Calculated properties

crystal  space group  system  theory  remark  result  lab value
ScAlN$_{2}$  R3m  +1.5% biaxial strain parallel to (10$\bar{1}$0)  PBEsol  -  lattice constant a 3.231 Å; lattice constant c 16.43 Å; density 3.309 g/cm³; mean distance to the nearest neighbour 1.958 Å; shortest distance from N to its first shell of neighbours 1.914 Å; longest distance from N to its first shell of neighbours 2.148 Å  -
cubic SrNbO$_{3}$  -  -  PBE  -  lattice constant a 4.062 Å; density 5.663 g/cm³; mean distance to the nearest neighbour 2.199 Å  a = 4.02 Å (cubic perovskite)
InGa$_{2}$AlP$_{4}$  Cm  -2% biaxial strain parallel to (010)  PBE  -  lattice constant a 12.90 Å; lattice constant b 4.016 Å; lattice constant c 6.752 Å; density 3.905 g/cm³; mean distance to the nearest neighbour 2.369 Å; shortest distance from P to its first shell of neighbours 2.330 Å  -
HfZrTi$_{2}$Nb$_{2}$N$_{6}$  P3m1  -  PBEsol  -  lattice constant a 3.090 Å; lattice constant c 30.37 Å; density 8.404 g/cm³; mean distance to the nearest neighbour 2.168 Å; shortest distance from Ti to its first shell of neighbours 2.109 Å; longest distance from Ti to its first shell of neighbours 2.175 Å  -
Hf$_{3}$C$_{2}$  P6$_{3}$/mmc  at a pressure of 1.5 GPa  r²SCAN  -  lattice constant a 3.258 Å; lattice constant c 16.25 Å; density 12.45 g/cm³; mean distance to the nearest neighbour 2.232 Å; shortest distance from Hf to its first shell of neighbours 2.206 Å; longest distance from Hf to its first shell of neighbours 2.335 Å  -
TiMoVN$_{3}$  Imm2  at a pressure of 6 GPa  r²SCAN  -  lattice constant a 2.935 Å; lattice constant b 4.192 Å; lattice constant c 9.061 Å; density 7.053 g/cm³; mean distance to the nearest neighbour 2.056 Å; shortest distance from Ti to its first shell of neighbours 2.049 Å  -
BaHf$_{2}$W$_{2}$S$_{6}$  P4/mmm  -  PBEsol  -  lattice constant a 4.812 Å; lattice constant c 9.315 Å; density 8.116 g/cm³; mean distance to the nearest neighbour 2.509 Å  -
C11b tungsten disilicide  -  -  PBEsol  -  lattice constant a 3.202 Å; lattice constant c 7.814 Å; density 9.953 g/cm³; mean distance to the nearest neighbour 2.594 Å  a = 3.211, c = 7.829 Å (C11, tetragonal), density = 9870 kg/m³, or 9.87 g/cm³ (C11b)
Mo$_{2}$S$_{3}$Te  Imm2  +1.5% biaxial strain parallel to (010)  PBE+D3(BJ)  -  lattice constant a 3.282 Å; lattice constant b 25.25 Å; lattice constant c 5.649 Å; density 5.898 g/cm³; mean distance to the nearest neighbour 2.460 Å; shortest distance from Te to its first shell of neighbours 2.695 Å  -
GeSiC  P3m1  -  r²SCAN  -  lattice constant a 3.611 Å; lattice constant c 8.568 Å; density 3.868 g/cm³; mean distance to the nearest neighbour 2.036 Å  -
ZnCd$_{3}$S$_{4}$  P$\bar{4}$3m  P$\bar{4}$2m-ordered  PBE  -  lattice constant a 5.808 Å; density 4.500 g/cm³; mean distance to the nearest neighbour 2.449 Å  -
Mn$_{6}$RuPtN$_{2}$  P4/mmm  -1.5% biaxial strain parallel to (001)  PBEsol  doubtful  lattice constant a 3.726 Å; lattice constant c 7.657 Å; density 10.21 g/cm³; mean distance to the nearest neighbour 2.025 Å; shortest distance from Mn to its first shell of neighbours 1.871 Å; longest distance from Mn to its first shell of neighbours 1.934 Å  -
ZrTi3Si8  C222  +2% uniaxial strain along [100]  PBEsol  -  lattice constant a 8.469 Å; lattice constant b 8.623 Å; lattice constant c 4.834 Å; density 4.324 g/cm³; mean distance to the nearest neighbour 2.544 Å; shortest distance from Si to its first shell of neighbours 2.515 Å  -
CsMnTiF$_{7}$  Cmcm  -  PBE+U  -  lattice constant a 6.520 Å; lattice constant b 11.31 Å; lattice constant c 8.297 Å  -
Pb$_{2}$SeTe  Pm  -  r²SCAN  -  lattice constant a 7.787 Å; lattice constant b 4.494 Å; lattice constant c 11.08 Å; density 7.977 g/cm³; mean distance to the nearest neighbour 3.095 Å; β of the conventional cell 90.04 °  -
cubic barium ruthenate  -  -  PBE  -  lattice constant a 4.044 Å; density 7.189 g/cm³; mean distance to the nearest neighbour 2.190 Å  a = 4.006 Å (powder X-ray diffraction)
Sn$_{3}$Ge$_{3}$N$_{8}$  Pm  +3% biaxial strain parallel to (001)  PBEsol  -  lattice constant a 8.516 Å; lattice constant b 3.339 Å; lattice constant c 8.356 Å; density 5.534 g/cm³; mean distance to the nearest neighbour 1.904 Å; shortest distance from Sn to its first shell of neighbours 1.998 Å  -
W$_{5}$MoN$_{6}$  P$\bar{6}$m2  -  PBE  -  lattice constant a 2.870 Å; lattice constant c 17.42 Å; density 14.69 g/cm³; mean distance to the nearest neighbour 2.190 Å; shortest distance from Mo to its first shell of neighbours 2.240 Å; longest distance from Mo to its first shell of neighbours 2.240 Å  -
Cu$_{2}$Ti$_{3}$TeP$_{6}$O$_{24}$  R3  -3% biaxial strain parallel to (0001)  r²SCAN  -  lattice constant a 8.403 Å; lattice constant c 21.78 Å; density 3.620 g/cm³; mean distance to the nearest neighbour 1.617 Å; shortest distance from Cu to its first shell of neighbours 2.255 Å; longest distance from Cu to its first shell of neighbours 2.479 Å  -
InNiF$_{3}$  Pm$\bar{3}$m  -  PBE+U  -  lattice constant a 4.133 Å  -
BiInO$_{2}$Te  I4mm  -  LDA  -  lattice constant a 3.809 Å; lattice constant c 12.57 Å; density 8.806 g/cm³; mean distance to the nearest neighbour 2.425 Å  -
CuSn$_{4}$  Ccce  -2% biaxial strain parallel to (001)  PBE  -  lattice constant a 6.322 Å; lattice constant b 11.66 Å; lattice constant c 6.511 Å; density 7.450 g/cm³; mean distance to the nearest neighbour 2.793 Å; shortest distance from Sn to its first shell of neighbours 2.793 Å  -
NbMoSe4  -  sheet  PBE  -  lattice constant a 3.407 Å; lattice constant b 5.900 Å; mean distance to the nearest neighbour 2.565 Å; height between the outermost atoms 3.374 Å; shortest distance from Se to its first shell of neighbours 2.557 Å; longest distance from Se to its first shell of neighbours 2.609 Å  -
boron nitride  P6$_{3}$/mmc  +1% biaxial strain parallel to (0001)  rVV10  -  lattice constant a 2.541 Å; density 2.200 g/cm³; mean distance to the nearest neighbour 1.467 Å; shortest distance from N to its first shell of neighbours 1.467 Å; longest distance from N to its first shell of neighbours 1.467 Å; strain normal to the (0001) plane 0.165 %  unstrained BN (hexagonal (h-BN), P63/mmc): a = 2.504, c = 6.66 Å; unstrained BN (layered, graphite-like, P63/mmc): density = 2.25 g/cm³
Pb$_{2}$ZrHfO$_{6}$  P4/mmm  at a pressure of 3 GPa  PBE  -  lattice constant a 5.863 Å; lattice constant c 4.145 Å; density 9.092 g/cm³; mean distance to the nearest neighbour 2.240 Å; shortest distance from Hf to its first shell of neighbours 2.065 Å; longest distance from Hf to its first shell of neighbours 2.072 Å  -
Sn$_{4}$S$_{5}$TeSe$_{2}$  Cm  -  r²SCAN  -  lattice constant a 13.06 Å; lattice constant b 7.615 Å; lattice constant c 7.578 Å; density 4.905 g/cm³; mean distance to the nearest neighbour 2.634 Å; β of the conventional cell 124.2 °  -
MgZnO$_{2}$  Cm  +2% biaxial strain parallel to (010)  PBEsol  -  lattice constant a 17.20 Å; lattice constant b 3.202 Å; lattice constant c 5.263 Å; density 4.184 g/cm³; mean distance to the nearest neighbour 1.981 Å; shortest distance from O to its first shell of neighbours 1.971 Å  -
Cs$_{2}$BaGeI$_{6}$  P4/mmm  at a pressure of 1.5 GPa  PBE  -  lattice constant a 6.291 Å; lattice constant c 12.37 Å; density 4.199 g/cm³; mean distance to the nearest neighbour 3.280 Å; mean distance from the Ba site to its 6 nearest neighbours 3.200 Å  -
Ti2NbMoAl12  Pmmm  -1% biaxial strain in the (100) plane  PBEsol  -  lattice constant a 3.827 Å; lattice constant b 7.526 Å; lattice constant c 8.428 Å; density 4.161 g/cm³; mean distance to the nearest neighbour 2.679 Å; shortest distance from Ti to its first shell of neighbours 2.678 Å  -
Na$_{3}$Ag$_{2}$Cl$_{5}$  C2/m  -0.75% uniaxial deformation along [001]  PBE  -  lattice constant a 13.13 Å; lattice constant b 4.037 Å; lattice constant c 9.718 Å; density 3.408 g/cm³; mean distance to the nearest neighbour 2.813 Å; shortest distance from Ag to its first shell of neighbours 2.813 Å  -
BaSrZr$_{2}$O$_{6}$  Amm2  +2.4% biaxial strain parallel to (001)  PBEsol  -  lattice constant a 8.508 Å; lattice constant b 6.018 Å; lattice constant c 5.787 Å; density 5.642 g/cm³; mean distance to the nearest neighbour 2.234 Å; shortest distance from Zr to its first shell of neighbours 2.075 Å  -
GeSc$_{2}$Se$_{2}$Te$_{2}$  Imm2  -2.4% uniaxial deformation along [001]  PBE  -  lattice constant a 5.715 Å; lattice constant b 5.803 Å; lattice constant c 11.08 Å; density 5.203 g/cm³; mean distance to the nearest neighbour 2.703 Å; shortest distance from Se to its first shell of neighbours 2.595 Å  -